crystal; symmetry; system; method; remark; result; measured
AlBN2; Pmm2; -; vdW-DF; -; hole effective mass (harmonic mean over directions) 1.892 m0; -
tetragonal Ni5Ge2Al3; P4/mmm; -; r²SCAN; doubtful: it includes the strain energy of another functional's geometry; formation energy per atom -0.40 eV per atom; -
orthorhombic lead hafnium oxide; Imma; -; SevenNet-l3i5 (machine-learned potential); -; formation energy per atom -2.57 eV per atom; -
orthorhombic titanium iridium niobium oxide TiIr2NbO8; Cmmm; external pressure of 4 GPa; GGA-PBE; -; V/N 11.0 A^3/atom; -
Pb2MnS3; C2/m; -0.8% biaxial strain in the (100) plane; GGA-PBEsol; -; "cell length a 6.900 Å; unit-cell parameter b 3.894 Å; unit-cell edge length c 9.851 Å; crystal density 7.095 g cm⁻³; average distance from each atom to its closest neighbor 2.736 Å; minimum distance from S to its nearest neighbors 2.582 Å"; -
orthorhombic GaAlAsSb; Pmm2; -; optB88-vdW; doubtful: the gap is so narrow that the bands may be crossed or inverted; computed E_gap 0.10 eV; -
orthorhombic bismuth metasilicate; Cmc21; -; GGA-PBE; -; computed E_gap 2.72 eV; -
cubic cadmium difluoride; -; -; DFT-LDA; -; bulk modulus B0 130 GPa; bulk modulus 100.53 GPa (fluorite, 295 K, isothermal, ultrasonic pulse)
tetragonal zinc antimonide Zn2Sb; P4/nmm; -; PET-OMat-S (machine-learned potential); -; formation energy per atom 0.12 eV per atom; -
rhombohedral TiHfCN; R3m; -; PET-OMAD-S (machine-learned potential); -; V/N 10.7 A^3/atom; -
HfSSe; -; freestanding sheet, biaxially strained in plane by +1%; WC; doubtful; conduction band minimum below the vacuum level 4.89 eV; -
rhombohedral AlGa3SbP3; R3m; -; PET-OMAD-S (machine-learned potential); -; "modulus of rigidity (Hill average) 39.57 GPa; aggregate Young's modulus Y (VRH) 99.93 GPa; C11 130.9 GPa; C12 45.06 GPa; C13 35.34 GPa; C33 138.9 GPa"; -
anti-CdCl2-type Cs2O; R-3m; +1.2% biaxial strain in the (0001) plane; r²SCAN; -; V/N 34.5 A^3/atom; unstrained Cs2O (R-3m): volume 33.10 Å³/atom (diffraction)
orthorhombic HfSnSi2O8; Immm; -; revTPSS; -; computed E_gap 2.73 eV; -
orthorhombic cadmium cobalt oxide CdCoO2; Pmc21; ferromagnetic; GGA-PBEsol; -; "spin polarization P close to the Fermi level -87.57 %; maximum spin magnetic moment on a single atom 2.376 Bohr magnetons"; -
orthorhombic diniobium pentoxide; Cmmm; -; AM05; -; V/N 13.8 A^3/atom; Nb2O5 (C2/c): volume 11.91 Å³/atom (diffraction)